Formula	Symmetry	System	Method	Remark	Computed E_gap [eV]	measured
HfPtS2Se2	Pm	sheet, 2-layer-thick film	HSE06@PBE	-	1.0	-
HfZrO4	Pmmn	-	HSE06@PBE	-	6.3	-
KSbS2	C2/c	-	HSE	-	2.2	band gap 1.67 eV (polycrystal, 300 K, database entry flagged as not calculated)
In3Al2As5	Imm2	(100) surface, 4.2 Å film	r²SCAN	-	1.9	-
Cd4SeSTe2	Pm	-	GLLB-SC	-	0.8	-
Al2Cu	P-3m1	(10-10) surface, 14.7 Å film	PBEsol+D3	-	0.0	bulk Al2Cu (Al2Cu type, I4/mcm): band gap 0 eV (a metal, no gap)
ZnGeO3 ilmenite(11-20) surface	-	t_film = 7.6 Å	GGA-PBE	-	1.7	-
Ge2SSe	Pmc21	sheet, 3-layer-thick film	HSE06@PBE	-	1.5	bulk Ge2SSe (alloy, Pnma): band gap 1.28 eV (optical absorption)
ramsdellite MnO2(100) surface	Pnma	t_film = 18.1 Å	HSEsol	not the ground state; doubtful: the step to a band edge, which was taken from another method's bands, may not hold here	1.7	bulk MnO2 (P42/mnm): band gap 0.26 eV (powder)
SrAgAs(11-20) surface	P63/mmc	t_film = 8.9 Å	revPBE+D3(BJ)	-	0.4	-
2H ε-GaSe	-	sheet, number of layers: 1	PBE0@PBE	-	3.5	GaSe (single tetralayer (Se-Ga-Ga-Se), P-6m2): optical gap 3.3 eV (monolayer, cathodoluminescence)
Li4Fe4S4Te3Se	P3m1	-	DFT-LDA	-	0.0	-
LiOH	P4/nmm	sheet, 1 layer	HSE06@PBE	-	5.6	-
3R-MoSe2	R3m	-	DFT-LDA	-	0.7	MoSe2 (3-layer polytype, R3m): optical gap 1.4 eV (nanostructure, 2 layers, 4 K, photoluminescence)
TiSnSe3S	-	sheet	GGA-PBE	-	0.0	-
Si2GeO6	C222	-	GGA-PBE	-	4.4	-